PtAuF₄ (C2/m)
functional: LDA
E_form: -0.95 eV per atom

Nb₂Pt₂Se₅Te₃ (Pm)
functional: rev-vdW-DF2
calculated density: 8.095 g/cm³
avg. NN distance rNN: 2.592 angstrom
a-axis lattice constant: 6.113 angstrom
length of lattice vector b: 3.670 angstrom
unit-cell edge length c: 12.59 angstrom
lattice angle β of the conventional cell: 100.6 °

Cu3Au-type Pd₃Sn, -2% biaxial strain in the (001) plane
functional: PBEsol
V/N: 15.4 A^3/atom
measured: unstrained Pd3Sn (Pm-3m): volume = 15.71 Å³/atom (diffraction)

TiSnTeS3, sheet
functional: rev-vdW-DF2
remark: doubtful
workfunction: 5.80 eV

Cu₃Ag (Pmm2)
functional: EAM (force field)
remark: without LO-TO splitting
maximum zone-center phonon frequency (no LO-TO splitting): 229 cm⁻¹

Sn₄S₄SeTe₃ (P3m1)
functional: r2SCAN+D3(BJ)
density of electronic states g(E) within roughly 0.4 eV on either side of the Fermi level: 0.238 states/eV per atom

InSeCl₇ (P1), at 4 GPa
functional: HSE06+D3
calculated E_gap: 4.12 eV

La₃PbB (Pm-3m)
functional: PBEsol
calculated density: 7.261 g/cm³
avg. NN distance rNN: 2.845 angstrom
a-axis lattice constant: 5.255 angstrom
average distance from the La site to its 2 nearest neighbors: 2.628 angstrom

TiNb₄C₄ (I4/m)
functional: HSE03
density of electronic states g(E) within roughly 0.2 eV on either side of the Fermi level: 0.385 states/eV per atom

HgS (P3m1)
functional: HISS+SOC
calculated E_gap: 0.80 eV
measured: HgS (red HgS, P3121): band gap = 2.1 eV

W₃MoSe₂Te₆ (P3m1)
functional: PBEsol+DMFT
largest local d moment surviving at long times in the paramagnet: 0.020 μ_B
largest unscreened (instantaneous) d-shell local moment: 1.776 μ_B

Pb₂Zn₂STe₃ (R3m)
functional: PBEsol
E_form: -0.25 eV per atom

Li5Si (P-62m)
functional: HSE06
remark: doubtful: it includes the strain energy of another functional's geometry
E_form: -0.16 eV per atom

Pt₂Ag (I4/mmm)
functional: EAM (force field)
V/N: 15.4 A^3/atom

Rb₂MnBr₄ (Fmmm)
functional: r2SCAN
total magnetic moment per atom: 0.00 Bohr magnetons per atom

Mo3Pt3Co2 (Pmm2), +4.5% shear strain between [001] and [100]
functional: MACE-MPA-0 (machine-learned potential)
strain energy per atom: 8.986 meV atom⁻¹
shear stress component: 4.411 GPa